Benchmark for sodium trimetaphosphate (NaPO3)

### Density
| source | value | notes |
|---|---|---|
| experiment | 2.49 g/cm³ | anhydrous |
| r2SCAN meta-GGA | 2.54 g/cm³ | calculated |

### Volume
| source | value | notes |
|---|---|---|
| experiment | 13.46 Å³/atom | diffraction |
| r2SCAN meta-GGA | 13.32 Å³/atom | calculated |

### Formation energy
| source | value | notes |
|---|---|---|
| experiment | -878.6 kcal/mol for (NaPO3)3, or -2.54 eV/atom | formation enthalpy, 298 K |
| experiment | -873 kcal/mol for (NaPO3)3, or -2.52 eV/atom | formation enthalpy, 298 K |
| r2SCAN meta-GGA | -2.401 eV/atom | calculated |